First-principles data

| formula | space group | functional | result | measured |
|---|---|---|---|---|
| IrSe2 | #62 | PBEsol | lattice parameter a 20.914 Å; cell length b 3.760 Å | a = 20.94, b = 3.74, c = 5.93 Å (diffraction, on the paper's own axes) |
| Tl2S | #146 | vdW-DF-cx | lattice parameter a 12.199 Å; lattice parameter c 17.907 Å | a = 12.2, c = 18.17 Å (distorted anti-CdI2 type) |
| Ni12LaB6 | #36 | rVV10 | lattice parameter a 9.661 Å; cell length b 7.451 Å; lattice parameter c 11.152 Å | a = 9.598, b = 7.414, c = 11.075 Å (diffraction, on the paper's own axes) |
| WCaSr2O6 | #14 | B3LYP | lattice parameter a 5.799 Å; cell length b 5.932 Å; lattice parameter c 10.100 Å; angle β between lattice vectors a and c 125.17 deg | a = 5.77, b = 5.854 Å (powder X-ray diffraction, on the paper's own axes) |
| Nb4AlC3 | P63/mmc | optB88-vdW | lattice parameter a 3.153 Å; lattice parameter c 24.283 Å | a = 3.13, c = 24.12 Å |
| stibnite Sb2S3 | - | r2SCAN | lattice parameter a 11.858 Å; cell length b 3.845 Å; lattice parameter c 11.404 Å | a = 11.299, b = 3.831, c = 11.227 Å (diffraction, on the paper's own axes) |
| C15 V2Zr | - | optB86b-vdW | lattice parameter a 7.295 Å | a = 7.448 Å (MgCu2 type (C15)) |
| B11 AgTi | - | r²SCAN+D3 | lattice parameter a 2.876 Å; lattice parameter c 8.093 Å | a = 2.903 Å |